Rb2LiFeF6 (R-3m): calculated and measured properties

Lattice constant a: calculated: PBE+U 5.984 Å | expt.: 5.88 Å (12-layer polytype, structure refinement)
Volume: calculated: PBE+U 15.1 Å³/atom | expt.: 14.37 Å³/atom (diffraction)
Lattice constant c: calculated: PBE+U 29.21 Å | expt.: 28.79 Å (12-layer polytype, structure refinement)